Experimentally, LaGaO3 (R-3c) has a volume of 11.91 Å³/atom (diffraction). We ran DFT (PBE) on rhombohedral perovskite lanthanum gallate and found that its mean atomic volume is 12.2 Å³/atom.
We ran DFT (PBEsol) on the (100) facet of Cs2InAlBr4Cl2 in I4/mmm (11.9 Å thick) (remark: doubtful: the cell's symmetry or starting geometry may have kept it from a lower structure) and found that its surface energy per unit area is 0.16 J/m².
We ran DFT (PBE) on S replacing As in B2NAs in P-4m2 (10% S doping) and found that its lattice parameter a is 2.999 Å, its c is 4.262 Å, its mean distance between the dopant and its 4 nearest neighbours is 1.939 Å and its lattice volume change on a per-atom basis is -0.968 %.
We ran DFT (PBE) on a neutral native H interstitial in CaGaGeH in P3m1 (36-atom supercell, elemental reference states) and found that its formation energy is 1.10 eV.